crystal, space group, system, method, remark, result, experimental value
PtAu, P-6m2, -, PET-OMat-S (machine-learned potential), -, average volume per atom 16.7 Å^3/atom, -
W4S7Te, P3m1, "ε_[11-20] = +3%, uniaxial", GFN1-xTB (tight binding), -, average volume per atom 17.6 Å^3/atom, -
Li3N, P6/mmm, -, PBE, doubtful, average electronic part of the relative permittivity 5.874; directionally averaged long-wavelength refractive index 2.424, "refractive index = 2.12 (at 589 nm, only one index listed)"
TiN, -, -, MACE-MPA-0 (machine-learned potential), -, Hill-averaged shear modulus G_H 163.9 GPa; VRH-averaged elastic modulus E 401.3 GPa; C11 542.7 GPa; C12 92.24 GPa; C44 132.3 GPa; Poisson's ratio (Hill) 0.224, "shear modulus = 192 GPa (cubic), Young's modulus = 450 GPa (298 K), C11 = 631 GPa (cubic), C12 = 171 GPa (cubic), C44 = 163 GPa (cubic), Poisson's ratio = 0.22"
rock-salt TlI, -, -, WC, -, average volume per atom 40.2 Å^3/atom, TlI (Pm-3m): volume = 36.99 Å³/atom (diffraction)
CdSiNSb, P3m1, -, PBE, -, lattice parameter a 3.913 Å; cell parameter along the c axis 6.565 Å; ρ 5.271 g cm⁻³; average distance from each atom to its closest neighbor 2.093 Å; distance from silicon to the closest atom in its first coordination shell 1.711 Å; longest Si–X distance (X = first-shell neighbor) 1.711 Å, -
Pb2GeS3, P-3m1, (0001)-plane biaxial strain: -1.2%, PBEsol, -, out-of-plane strain ε_⊥ for the (0001) orientation 1.187 %, -
In3Ag5O4, C2/m, -, r2SCAN, doubtful: it relaxed to a cell whose proportions differ from the given one's by over 8%, DOS within ~0.4 eV of E_F 0.249 states/eV per atom, -